Al3NiPt2 (space group P-4m2, #115) by r2SCAN meta-GGA -> lattice constant a 4.065 Å, lattice constant c 5.971 Å, density 8.915 g/cm³, mean distance to the nearest neighbour 2.520 Å, shortest distance from Ni to its first shell of neighbours 2.527 Å, longest distance from Ni to its first shell of neighbours 2.527 Å
Y2S2Se (space group Immm) by HSE06 hybrid DFT -> lattice constant a 4.025 Å, lattice constant b 5.363 Å, lattice constant c 12.75 Å, density 3.873 g/cm³, mean distance to the nearest neighbour 2.744 Å
Au2VNb3 (space group Pm, #6) by r2SCAN meta-GGA -> lattice constant a 4.256 Å, lattice constant b 3.514 Å, lattice constant c 7.097 Å, density 11.87 g/cm³, mean distance to the nearest neighbour 2.761 Å
ordered MnP0.25As0.75 (space group Pm, #6) by DFT (PBEsol) -> lattice constant a 5.336 Å, lattice constant b 3.297 Å, lattice constant c 5.924 Å, density 7.574 g/cm³, mean distance to the nearest neighbour 2.306 Å, β of the conventional cell 90.06 °
In4ZrTe4 (space group P-1) by DFT (PBEsol) -> lattice constant a 4.224 Å, lattice constant b 7.236 Å, lattice constant c 9.536 Å, density 6.536 g/cm³, mean distance to the nearest neighbour 2.988 Å, shortest distance from In to its first shell of neighbours 3.082 Å
TiSi3C4 (space group Amm2, #38) by r2SCAN meta-GGA -> lattice constant a 3.132 Å, lattice constant b 6.315 Å, lattice constant c 8.920 Å, density 3.391 g/cm³, mean distance to the nearest neighbour 1.903 Å
GeI4 (space group I-42m), at 6 GPa by HSE06+D3 -> lattice constant a 5.439 Å, lattice constant c 10.89 Å, density 5.979 g/cm³, mean distance to the nearest neighbour 2.480 Å, mean distance from the I site to its first shell of neighbours 2.480 Å [measured: GeI4 (Pa-3) at ambient pressure: density 4.416 g/cm³]
Al6NiRh3 (space group Amm2, #38) by r2SCAN meta-GGA -> lattice constant a 4.363 Å, lattice constant b 4.362 Å, lattice constant c 14.12 Å, density 6.539 g/cm³, mean distance to the nearest neighbour 2.536 Å, shortest distance from Rh to its first shell of neighbours 2.508 Å
Ge3Si3N8 (space group R3) by HSE06 hybrid DFT -> lattice constant a 9.342 Å, lattice constant c 5.734 Å, density 4.760 g/cm³, mean distance to the nearest neighbour 1.758 Å, shortest distance from N to its first shell of neighbours 1.727 Å, longest distance from N to its first shell of neighbours 1.851 Å
Ir4Mn5 (space group I4/mmm, #139), at 3 GPa by DFT (PBEsol) (remark: not the ground state; doubtful) -> lattice constant a 7.890 Å, lattice constant c 3.647 Å, density 15.27 g/cm³, mean distance to the nearest neighbour 2.580 Å, shortest distance from Ir to its first shell of neighbours 2.580 Å, longest distance from Ir to its first shell of neighbours 2.645 Å
C4H7I2NS2 (space group Cc, #9), +0.8% strain applied along the [010] axis by r2SCAN meta-GGA (remark: doubtful: two programs disagree under PBEsol) -> lattice constant a 16.34 Å, lattice constant c 12.90 Å [measured: C4H7I2NS2 (Cc): a = 16.121, b = 5.95, c = 13.105 Å (293 K, X-ray diffraction, on the paper's own axes)]
fcc Ir (space group Fm-3m) by r2SCAN meta-GGA -> lattice constant a 3.852 Å, density 22.33 g/cm³, mean distance to the nearest neighbour 2.724 Å, shortest distance from Ir to its first shell of neighbours 2.724 Å, longest distance from Ir to its first shell of neighbours 2.724 Å [measured: a = 3.839 Å (293 K), density 22420 kg/m³ (fcc, 290 K)]
PtAuAg10 (space group Cm), -0.8% uniaxial strain along [010] by r2SCAN meta-GGA -> lattice constant a 5.760 Å, lattice constant b 9.418 Å, lattice constant c 7.686 Å, density 11.93 g/cm³, mean distance to the nearest neighbour 2.869 Å, shortest distance from Au to its first shell of neighbours 2.878 Å
beta-V2O5 (space group P21/m), +3% uniaxial strain along [010] by r2SCAN+D3(BJ) -> lattice constant a 6.209 Å, lattice constant b 3.655 Å, lattice constant c 6.900 Å, density 3.857 g/cm³, mean distance to the nearest neighbour 1.710 Å, shortest distance from O to its first shell of neighbours 1.576 Å [measured: V2O5 (beta, monoclinic high-pressure polymorph, P21/m): a = 7.114 Å (powder, crystal structure data from earlier work, on the paper's own axes); unstrained V2O5 (Pmmn): density 3.357 g/cm³]
MgHCl (space group P63/mmc, #194), ε_biax = +2.25% in the (11-20) plane by r2SCAN meta-GGA -> lattice constant a 4.421 Å, lattice constant c 7.246 Å, density 1.687 g/cm³, mean distance to the nearest neighbour 2.045 Å, shortest distance from H to its first shell of neighbours 1.812 Å, longest distance from H to its first shell of neighbours 1.812 Å
ZnAg3Y4 (space group P4/mmm, #123), ε_biax = -2% in the (001) plane by r2SCAN meta-GGA -> lattice constant a 3.536 Å, lattice constant c 14.78 Å, density 6.692 g/cm³, mean distance to the nearest neighbour 3.102 Å, shortest distance from Y to its first shell of neighbours 3.070 Å, longest distance from Y to its first shell of neighbours 3.736 Å